[DFT (PBEsol)] cubic lead iron tantalum oxide Pb2FeTaO6 (Fm-3m), +1% strain applied along the [111] axis (remark: not the ground state; doubtful: the cells may be in different spin or electronic states, so their differences needn't come from the stated change): strain energy = -7.252 meV atom⁻¹
[DFT (PBE)] monoclinic lithium titanium oxide Li2TiO3 (C2/c), biaxial ε_∥ = -1.6%, (001) plane: average volume per atom = 8.6 Å³/atom
[DFT (PBEsol)] forsterite (Mg2SiO4) (Pnma), -3% uniaxial strain along [100]: length of lattice vector a = 9.887 Å, unit-cell parameter b = 6.031 Å, cell length c = 4.786 Å, crystallographic density D_x = 3.275 g cm⁻³, average nearest-neighbor distance = 1.757 Å, d_min(Mg–first shell) = 2.006 Å; vs experiment: Mg2SiO4 (olivine, Pnma): a = 4.756, b = 10.198, c = 5.983 Å (single crystal, 300 K, single-crystal X-ray diffraction, on the paper's own axes); unstrained Mg2SiO4 (forsterite, Pnma): density 3.21 g/cm³ (given as specific gravity)
[DFT (PBEsol)] MoCSi (I4mm), +1.6% biaxial strain in the (001) plane: length of lattice vector a = 2.922 Å, cell length c = 8.225 Å, crystallographic density D_x = 6.432 g cm⁻³, average nearest-neighbor distance = 2.243 Å, d_min(C–first shell) = 2.186 Å, d_max from C to its first coordination shell = 2.186 Å
[HSE06 hybrid DFT] Nb4As3P (P1), P1 order with 50% unlike pairs: calculated E_gap = 0.00 eV
[DFT-LDA] Mn3Ni3AsP2 (P-6): average DOS within approximately ±0.2 eV of the Fermi level = 0.640 states/eV per atom, spin polarization near E_F = -63.22 %, maximum local spin moment = 2.124 μ_B
[DFT (PBEsol)] orthorhombic ordered Hg0.5Cd0.5Se0.25Te0.75 (Pmmm), at the lattice parameters of Pb2Cd2SeTe3 (remark: doubtful): average DOS within approximately ±0.2 eV of the Fermi level = 0.489 states/eV per atom
[DFT-LDA] Mg2ZnO3 (I4/mmm), +1.6% uniaxial strain along [100], other dimensions held: calculated lowest direct band-gap energy E_dir = 3.171 eV